DFT results

Q: What does PBE give for the (100) facet of PdNiGe2 (Pmn21) (3.5 Å film) (remark: doubtful: it includes the strain energy of another functional's geometry)?
A: The surface energy is 0.97 J/m2.

Task: estimate the r2SCAN result for the neutral Va_N defect (site 2 of 2) in Zr4CN3 (P4/mmm) (under +2.4% of biaxial strain in the (001) plane, 32-atom cell, from the pure elements) (remark: doubtful).
Answer: defect formation energy 3.71 eV

Task: estimate the r2SCAN result for beta-silicon nitride (P63/m).
Answer: calculated widest gap near the Fermi level 4.968 eV and calculated gap between filled and empty levels 4.968 eV
As measured, Si3N4 (amorphous) has a band gap of 5.0 eV (approximate value).

Task: estimate the HSE06@PBE result for the (11-20) facet of MgHgZnS3 (P3m1) (7.9 Å film).
Answer: electron affinity 3.88 eV

Task: estimate the r2SCAN+D4 result for 2H-CuInO2 (P63/mmc).
Answer: calculated smallest direct gap 0.984 eV

Q: What does PBEsol give for the (10-10) facet of beta-potassium bismuth sulfide (7.2 Å film) (remark: doubtful: it includes the strain energy of another functional's geometry)?
A: The surface energy is 0.55 J/m2.

Q: What does PBEsol give for the (110) surface of HfTiGe2Si2 (F222) (6.5 Å film)?
A: The surface energy is 1.84 J/m2.

Q: What does PBE0@PBE give for YGa2Al3N6 (Cm)?
A: The calculated widest gap near the Fermi level is 4.229 eV and the calculated gap between filled and empty levels is 4.229 eV.

Task: estimate the vdW-DF-cx result for MgZnO2 (C2/m).
Answer: calculated band gap 2.33 eV
Experimentally, MgZnO2 (alloy, P63mc) has a band gap of 4.5 eV (film).

Task: estimate the PBE result for the (100) facet of lanthanum aluminate (LaAlO3) (I4/mcm) (10.8 Å film).
Answer: ionization energy 6.13 eV

Task: estimate the PBE result for the Br_O defect (4-fold site) in tetragonal strontium titanate (16.7% Br).
Answer: net spin moment of the cell 1 μB and largest spin moment on one atom 0.379 μB

Task: estimate the SevenNet-0+D3(BJ) (machine-learned potential) result for the (110) facet of B2 rubidium iodide (9.2 Å film).
Answer: surface energy 0.19 J/m2

Q: What does r2SCAN give for BaSrAg4As4 (I41/amd)?
A: The density of states within about 0.4 eV of the Fermi level is 0.310 states/eV per atom.

Task: estimate the PET-MAD-S 1.6 (machine-learned potential) result for ordered Mo0.5W0.5Si2 (P4/nmm).
Answer: lowest optical phonon at the zone centre (negative if imaginary) 96.35 cm⁻¹

Q: What does vdW-DF-C09 give for the (100) facet of NiCu (C2/m) (12.1 Å film) (remark: doubtful: it includes the strain energy of another functional's geometry)?
A: The surface energy is 2.43 J/m2.

Task: estimate the PBE result for the W_Ta defect in ordered Ta0.5Nb0.5N (P-6m2) (1 in 8).
Answer: lattice constant a 2.952 Å, lattice constant c 11.55 Å, mean distance from the doped site to its 6 nearest neighbours 2.211 Å and change in volume per atom -0.426 %

Task: estimate the PBE result for a sheet of Pt2SeSTe2.
Answer: mean electron mass 1.58 m_e

Q: What does PBEsol give for Ga4AlAs2P2Sb (Cm)?
A: The volume is 22.7 Å³/atom.

Q: What does r2SCAN give for a nanosheet of BiSbTe3 (P21/m) (2 layers)?
A: The electron affinity is 4.27 eV.

Task: estimate the r2SCAN result for the (100) surface of K2Zn6O7 (P42/mnm) (10.8 Å film).
Answer: electron affinity 3.61 eV

Q: What does LAK give for the Ag_Sr defect in SrCu2O2 (Fddd) (1 in 6) (remark: doubtful)?
A: The net spin moment of the cell is 1 μB.

Task: estimate the rev-vdW-DF2 result for a nanosheet of Sn2AsBr (Pmn21) (2 layers).
Answer: mean distance to the nearest neighbour 2.766 Å, height between the outermost atoms 20.70 Å and mean spacing of the layers 11.49 Å

Q: What does r2SCAN+rVV10 give for HfZrSi2SeS (P4mm)?
A: The highest zone-centre vibration of the computed cell is 413.1 cm⁻¹.

Q: What does PBE give for CoAuIn2Al2 (R-3m)?
A: The lowest optical phonon at the zone centre (negative if imaginary) is 70.38 cm⁻¹.